First-principles data

Crystal	Space group	measured	Functional	Result
triclinic C30H30ClNO6S	P1, No. 1	-	r²SCAN+rVV10 shifted to the HSE06 gap	refractive index at long wavelengths 1.71; electronic permittivity 2.94; refractive index at 589 nm 1.75; birefringence at long wavelengths 0.209; birefringence at 589 nm 0.238; Abbe number 25
orthorhombic K2Mn3Te4	Ibam, No. 72	-	r²SCAN+rVV10 shifted to the HSE06 gap	refractive index at long wavelengths 2.38; electronic permittivity 5.68; refractive index at 589 nm 2.59; birefringence at long wavelengths 0.003; birefringence at 589 nm 0.006; onset of direct absorption at 1 per μm 2.77 eV
BaTiF6	R-3	-	r²SCAN shifted to the HSE06 gap	refractive index at long wavelengths 1.53; electronic permittivity 2.34; refractive index at 589 nm 1.54; birefringence at long wavelengths 0.006; birefringence at 589 nm 0.006; Abbe number 56
Pb2Br3F	C2/m	-	r²SCAN+rVV10 shifted to the HSE06 gap	refractive index at long wavelengths 2.15; electronic permittivity 4.62; refractive index at 589 nm 2.24; birefringence at long wavelengths 0.015; birefringence at 589 nm 0.018; Abbe number 17
monoclinic K6HBr3Cl2	C2/m, No. 12	-	r²SCAN+rVV10 shifted to the HSE06 gap	refractive index at long wavelengths 1.59; electronic permittivity 2.53; refractive index at 589 nm 1.62; birefringence at long wavelengths 0.003; birefringence at 589 nm 0.003; Abbe number 35
TeOF2	P21	-	r²SCAN+rVV10 shifted to the HSE06 gap	refractive index at long wavelengths 1.82; electronic permittivity 3.33; refractive index at 589 nm 1.86; birefringence at long wavelengths 0.011; birefringence at 589 nm 0.013; Abbe number 34
cupric molybdate-III	-	-	r²SCAN shifted to the HSE06 gap	refractive index at long wavelengths 2.41; electronic permittivity 5.79; refractive index at 589 nm 2.53; birefringence at long wavelengths 0.355; birefringence at 589 nm 0.440; Abbe number 14
trigonal Cs3Hg2CdF9	P-3m1, No. 164	-	r²SCAN shifted to the HSE06 gap	refractive index at long wavelengths 1.64; electronic permittivity 2.68; refractive index at 589 nm 1.66; birefringence at long wavelengths 0.001; birefringence at 589 nm 0.001; Abbe number 40
trigonal ZnO (zinc monoxide)	P3m1, No. 156	ZnO (wurtzite, P63mc): electronic permittivity 3.7 (298 K); ZnO (zincite, P63mc): refractive index 2.013 (at 589 nm), size of the birefringence 0.016 (at 589 nm, uniaxial positive)	r²SCAN shifted to the HSE06 gap	refractive index at long wavelengths 1.95; electronic permittivity 3.82; refractive index at 589 nm 2.08; birefringence at long wavelengths 0.004; birefringence at 589 nm 0.000; onset of direct absorption at 1 per μm 2.46 eV
cubic CaMo2O4	Fd-3m, No. 227	-	r²SCAN+U shifted to the HSE06 gap	refractive index at long wavelengths 2.13; electronic permittivity 4.52; refractive index at 589 nm 2.20; Abbe number 21; onset of direct absorption at 1 per μm 3.47 eV; theoretical onset above band gap 0.54 eV
BaSc(BO3)2	C2/c	-	r²SCAN shifted to the HSE06 gap	refractive index at long wavelengths 2.81; electronic permittivity 7.87; refractive index at 589 nm 1.27; birefringence at long wavelengths 1.718; birefringence at 589 nm 0.629; onset of direct absorption at 1 per μm 0.65 eV
La3MnWO6S3	P63/m	-	r²SCAN shifted to the HSE06 gap	refractive index at long wavelengths 2.87; electronic permittivity 8.27; refractive index at 589 nm 2.84; birefringence at long wavelengths 0.840; birefringence at 589 nm 0.724; onset of direct absorption at 1 per μm 0.82 eV
rhombohedral Tl8PaSe6	R-3, No. 148	-	r²SCAN+rVV10 shifted to the HSE06 gap	refractive index at long wavelengths 2.88; electronic permittivity 8.31; refractive index at 589 nm 3.11; birefringence at long wavelengths 0.061; birefringence at 589 nm 0.018; onset of direct absorption at 1 per μm 1.60 eV
rhombohedral Lu2O3 (lutetium(III) oxide)	R-3c, No. 167	Lu2O3 (C, Ia-3): refractive index 1.927 (at 589 nm); Lu2O3 (Ia-3): electronic permittivity 4	r²SCAN shifted to the HSE06 gap	refractive index at long wavelengths 1.95; electronic permittivity 3.79; refractive index at 589 nm 1.97; birefringence at long wavelengths 0.044; birefringence at 589 nm 0.047; Abbe number 49
monoclinic Cs4AuI2Br	P2/m, No. 10	-	r²SCAN+rVV10 shifted to the HSE06 gap	refractive index at long wavelengths 1.79; electronic permittivity 3.19; refractive index at 589 nm 1.85; birefringence at long wavelengths 0.003; birefringence at 589 nm 0.005; Abbe number 17
cubic CaMn3Sn4O12	Im-3, No. 204	-	r²SCAN+U shifted to the HSE06 gap	refractive index at long wavelengths 1.99; electronic permittivity 3.95; refractive index at 589 nm 2.05; onset of direct absorption at 1 per μm 2.73 eV; theoretical onset above band gap 0.90 eV; onset of direct absorption at 10 per μm 4.49 eV
trigonal AlGeO3	P-31m, No. 162	-	r²SCAN shifted to the HSE06 gap	refractive index at long wavelengths 1.78; electronic permittivity 3.18; refractive index at 589 nm 1.81; birefringence at long wavelengths 0.042; birefringence at 589 nm 0.054; Abbe number 43
monoclinic C18H8F6N2	P21/c, No. 14	-	r²SCAN+rVV10 shifted to the HSE06 gap	refractive index at long wavelengths 1.81; electronic permittivity 3.29; refractive index at 589 nm 1.92; birefringence at long wavelengths 0.219; birefringence at 589 nm 0.345; Abbe number 7.8
β-Ca3Al2N4	-	-	r²SCAN shifted to the HSE06 gap	refractive index at long wavelengths 2.17; electronic permittivity 4.69; refractive index at 589 nm 2.24; birefringence at long wavelengths 0.040; birefringence at 589 nm 0.046; Abbe number 22
tetragonal Rb2CuBrF6	I4/mmm, No. 139	-	r²SCAN shifted to the HSE06 gap	refractive index at long wavelengths 2.09; electronic permittivity 4.37; refractive index at 589 nm 3.90; birefringence at long wavelengths 0.496; birefringence at 589 nm 2.843; onset of direct absorption at 1 per μm 1.93 eV
rhombohedral MgMnS2	R3m, No. 160	-	r²SCAN shifted to the HSE06 gap	refractive index at long wavelengths 2.08; electronic permittivity 4.34; refractive index at 589 nm 2.16; birefringence at long wavelengths 0.050; birefringence at 589 nm 0.068; Abbe number 20
orthorhombic SiP2	Pbam	-	r²SCAN+rVV10 shifted to the HSE06 gap	refractive index at long wavelengths 3.01; electronic permittivity 9.06; refractive index at 589 nm 3.34; birefringence at long wavelengths 0.218; birefringence at 589 nm 0.224; onset of direct absorption at 1 per μm 2.19 eV
monoclinic Rb2PuI2Br4	C2/m, No. 12	-	r²SCAN+rVV10 shifted to the HSE06 gap	refractive index at long wavelengths 1.95; electronic permittivity 3.79; refractive index at 589 nm 2.07; birefringence at long wavelengths 0.120; birefringence at 589 nm 0.155; onset of direct absorption at 1 per μm 1.98 eV
monoclinic K2Tl3GaBr6	C2/m, No. 12	-	r²SCAN+rVV10 shifted to the HSE06 gap	refractive index at long wavelengths 2.03; electronic permittivity 4.13; refractive index at 589 nm 2.13; birefringence at long wavelengths 0.017; birefringence at 589 nm 0.018; Abbe number 13
NaMg4V3O12	I-42d	-	r²SCAN shifted to the HSE06 gap	refractive index at long wavelengths 1.95; electronic permittivity 3.79; refractive index at 589 nm 2.00; birefringence at long wavelengths 0.062; birefringence at 589 nm 0.068; Abbe number 27
monoclinic RbMgNiCl6	C2, No. 5	-	r²SCAN+U+rVV10 shifted to the HSE06 gap	refractive index at long wavelengths 1.98; electronic permittivity 3.94; refractive index at 589 nm 1.24; birefringence at long wavelengths 0.501; birefringence at 589 nm 0.657; onset of direct absorption at 1 per μm 1.49 eV
GaPO4	P21	GaPO4 (P3121): electronic permittivity 2.57 (optical); GaPO4 (quartz type, P3121): refractive index 1.603 (at 589 nm)	r²SCAN shifted to the HSE06 gap	refractive index at long wavelengths 1.52; electronic permittivity 2.30; refractive index at 589 nm 1.53; birefringence at long wavelengths 0.003; birefringence at 589 nm 0.003; Abbe number 75
rhombohedral Pr3BiO6	R-3, No. 148	-	r²SCAN shifted to the HSE06 gap	refractive index at long wavelengths 2.10; electronic permittivity 4.41; refractive index at 589 nm 2.16; birefringence at long wavelengths 0.015; birefringence at 589 nm 0.020; Abbe number 24
monoclinic Cs2SrP2O7	C2/c, No. 15	-	r²SCAN shifted to the HSE06 gap	refractive index at long wavelengths 1.62; electronic permittivity 2.64; refractive index at 589 nm 1.64; birefringence at long wavelengths 0.030; birefringence at 589 nm 0.032; Abbe number 72
rhombohedral CsTlIBr	R3m, No. 160	-	r²SCAN+rVV10 shifted to the HSE06 gap	refractive index at long wavelengths 1.94; electronic permittivity 3.77; refractive index at 589 nm 2.01; birefringence at long wavelengths 0.020; birefringence at 589 nm 0.022; Abbe number 18
ZnBeCr4S8	F-43m	-	r²SCAN shifted to the HSE06 gap	refractive index at long wavelengths 2.79; electronic permittivity 7.76; refractive index at 589 nm 3.07; onset of direct absorption at 1 per μm 2.56 eV; theoretical onset above band gap 0.17 eV; onset of direct absorption at 10 per μm 2.90 eV
SnTeS4	P2/m	-	r²SCAN+rVV10 shifted to the HSE06 gap	refractive index at long wavelengths 3.37; electronic permittivity 11.4; refractive index at 589 nm 4.17; birefringence at long wavelengths 0.428; birefringence at 589 nm 1.204; onset of direct absorption at 1 per μm 1.68 eV